DFT results

Calculations on Ni$_3$Pd intermetallic [No. 129] with DFT (r2SCAN) yield a ΔH$_f$ of 0.04 eV/atom.
With DFT-LDA, we obtain for rock-salt ScS [No. 225] (compare: structure) a V$_{LDA}$ of 16.56 Å³/atom and an E$_{form}$ calculated within the LDA of -2.104 eV/atom. Measurements on it find a volume of 17.23 Å³/atom (diffraction) and a formation enthalpy of -413 kJ/mol (powder, 298 K, mass-loss Knudsen effusion).
With DFT (r2SCAN), we obtain for lead zirconium nitride (Pb$_3$Zr$_6$N$_4$) [No. 194] a D$_{calc}$ of 8.98 g/cc, a formation energy with respect to competing phases of 73 meV per atom, a cohesive energy (E$_{coh}$) of 5.99 eV/atom and a total density of states (TDOS) at E$_F$ of 0.54 per eV per atom.
With r2SCAN+rVV10, we obtain for MgGaS$_2$Cl [No. 160] a D$_{calc}$ of 3.06 g/cc, a formation energy with respect to competing phases of 7 meV per atom and a cohesive energy (E$_{coh}$) of 3.89 eV/atom.
Calculations on the (001) surface of MgNiGa intermetallic [No. 129] (spin polarization neglected) with DFT (PBEsol) yield a vacuum work function of 3.32 eV.
Calculations on Ti$_6$Co$_7$Al$_{17}$ intermetallic [No. 225] with DFT (r2SCAN) yield a magnetization M of 0.00 μ_B/atom.
Calculations on Y$_3$SiTe$_6$ [No. 12] with r2SCAN+D4 yield a ΔH$_f$ of -1.18 eV/atom.
Calculations on K$_{10}$NaLa$_9$H$_2$O$_{18}$ [No. 12] with DFT (r2SCAN) yield a ΔH$_f$ of -2.57 eV/atom.
With r2SCAN+rVV10, we obtain for sodium yttrium zirconium nitride (Na$_2$Y$_2$Zr$_2$N$_5$) [No. 164] a bulk modulus of 87 GPa.
With DFT (r2SCAN), we obtain for TaVSiO$_7$ [No. 198] a bulk modulus of 109 GPa.
With r2SCAN+rVV10, we obtain for barium zinc sulfide (BaZn$_4$S$_5$) [No. 198] a magnetization M of 0.00 μ_B/atom.
With DFT (r2SCAN), we obtain for scandium zirconium boride (ScZr$_2$B$_6$) [No. 166] a magnetization M of 0.00 μ_B/atom.
Calculations on silver chromium oxide (Ag$_{11}$Cr$_6$O$_{24}$) [No. 12] with r2SCAN+U (remark: the magnetic order is undecided) yield a magnetization M of 0.02 μ_B/atom.
Calculations on the (100) surface of iron cobalt aluminum germanide (Fe$_2$Co$_6$Al$_{17}$Ge$_3$) [No. 38] with DFT (r2SCAN) (remark: on the second side of (100), O next to Al, H to Co) yield an adsorption energy ΔE$_{ads}$ of H$_2$O dissociated into neighboring fragments, calculated with r2SCAN of -1.78 eV.
With hybrid DFT (HSE06), we obtain for ordered Sr$_{0.5}$Ca$_{0.5}$O [No. 122] a computed bandgap energy of 4.10 eV.
Calculations on magnesium beryllium sulfide (MgBeS$_2$) [No. 122] with r2SCANh yield a computed smallest valence-to-conduction band separation at the same k-point of 4.23 eV, a D$_{calc}$ of 2.24 g/cc and a formation energy with respect to competing phases of 65 meV per atom.
With hybrid DFT (HSE06), we obtain for PbSbTeSeI [No. 166] a computed smallest valence-to-conduction band separation at the same k-point of 0.80 eV.
Calculations on the (010) surface of lithium copper oxide (LiCu$_6$O$_8$) [No. 7] with DFT (r2SCAN) yield an energy of fluorine adsorption with the regularized-restored SCAN (r²SCAN) functional of 0.81 eV.
With DFT (r2SCAN), we obtain for potassium sodium rhodium fluoride (KNa$_{11}$Rh$_6$F$_{36}$) [No. 1] an atomic volume of 13.1 Å³/atom.
With r2SCAN+rVV10, we obtain for Cu$_2$MgGeSe$_4$ [No. 121] a magnetization M of 0.00 μ_B/atom.
With r2SCAN+rVV10, we obtain for the ordered In$_{0.5}$Ga$_{0.25}$Al$_{0.25}$N(11$\bar{2}$0) surface [No. 160] an E$_{vac}$ − E$_{VBM}$ of 5.28 eV.
Calculations on CaSnO3 [R-3] with hybrid DFT (HSE06) yield a computed bandgap energy of 4.85 eV. When CaSnO3 (R-3) is measured, the band gap is 4.4 eV (powder, optical absorption).
With DFT (r2SCAN), we obtain for the orthorhombic MoGe$_2$(102) surface (slab: large) an energy of hydrogen adsorption with the regularized-restored SCAN (r²SCAN) functional of -0.14 eV, an energy of sulfur adsorption with the regularized-restored SCAN (r²SCAN) functional of -2.03 eV and a hydrogen adsorption energy minus sulfur adsorption energy with the r2SCAN meta-GGA functional of 1.89 eV.
With DFT (r2SCAN), we obtain for zinc nickel oxide (ZnNi$_4$O$_6$) [No. 63] an atomic volume of 9.1 Å³/atom.
With r2SCAN+rVV10, we obtain for Zn$_{11}$SnTe$_8$Se$_4$ [No. 1] a bulk modulus of 48 GPa.
Calculations on barium silver carbide (Ba$_7$Ag$_8$C$_{32}$) [No. 47] with r2SCAN+rVV10 yield a magnetization M of 0.00 μ_B/atom.
Calculations on 2H-Ge$_{0.5}$Si$_{0.5}$ with DFT (r2SCAN) yield a ΔH$_f$ of 0.03 eV/atom.
Calculations on ordered SrGe$_{0.5}$Si$_{0.5}$As$_2$ [No. 15] with DFT (r2SCAN) yield a D$_{calc}$ of 4.56 g/cc, a formation energy with respect to competing phases of 33 meV per atom and a cohesive energy (E$_{coh}$) of 3.67 eV/atom.
Calculations on nickel gallium nitride (Ni$_5$Ga$_2$N) [No. 65] with DFT (r2SCAN) yield a D$_{calc}$ of 8.62 g/cc, a formation energy with respect to competing phases of 119 meV per atom, a cohesive energy (E$_{coh}$) of 4.40 eV/atom and a total density of states (TDOS) at E$_F$ of 0.55 per eV per atom.
Calculations on Zn$_9$Ge$_8$Ta$_2$O$_{30}$ [No. 148] with DFT (r2SCAN) yield a ΔH$_f$ of -1.92 eV/atom.
With DD-r2SCANH with spin-orbit coupling, we obtain for SbAs$_3$Se$_6$ [No. 11] a DD-r2SCANH minimum direct gap minus fundamental gap of 0.13 eV.
Calculations on lithium gallium sulfide (LiGa$_5$S$_8$) [No. 5] with r2SCAN+rVV10 yield a ΔH$_f$ of -0.92 eV/atom.